NbMoS2Se2 in #156 by GFN1-xTB (tight binding) (remark: without LO-TO splitting) => maximum zone-center phonon frequency (no LO-TO splitting) 356 cm^-1
SnAs in R3m, on the lattice of BiAs by MACE-MPA-0 (machine-learned potential) (remark: doubtful: it relaxed to a cell whose proportions differ from the given one's by over 8%; without LO-TO splitting) => maximum zone-center phonon frequency (no LO-TO splitting) 146 cm^-1
thortveitite-type In2Ge2O7 in C2/m, +1% uniaxial strain along [001], other dimensions held by DFT (PBEsol) (remark: without LO-TO splitting) => maximum zone-center phonon frequency (no LO-TO splitting) 970 cm^-1
2H-Si0.5Ge0.5, under uniaxial strain of -2.4% in the [0001] direction by r2SCAN meta-GGA (remark: without LO-TO splitting) => maximum zone-center phonon frequency (no LO-TO splitting) 426 cm^-1; vs experimental value: Si0.5Ge0.5 (diamond-type random alloy, Fd-3m): highest zone-centre phonon 490 cm⁻¹ (film, 300 K, Raman scattering)